First-principles data

r2SCAN+D3(BJ) run on GeSnS3Se (P3m1), -1.5% biaxial strain in the (0001) plane finished: strain normal to the (0001) plane = 1.106 %
HSE06@PBE run on Rb2CaH4 (rubidium calcium hydride) (#139), biaxial ε∥ = -3%, (110) plane finished: calculated band gap = 4.47 eV
DFT-r2SCAN run on InBr (Cmcm), at 1.5 GPa finished: lattice constant a = 4.482 Å, lattice constant b = 12.08 Å, lattice constant c = 4.479 Å, density = 5.332 g/cm³, mean distance to the nearest neighbour = 2.973 Å, shortest distance from Br to its first shell of neighbours = 2.973 Å; vs measured: InBr (Cmcm): a = 4.46, b = 12.39, c = 4.73 Å (diffraction, on the paper's own axes); InBr (orthorhombic, Cmcm) at ambient pressure: density = 4.96 g/cm³
PBE+D4 run on Al2PAs (#160), under uniaxial strain of -0.5% in the [1-100] direction finished: calculated smallest direct gap = 2.218 eV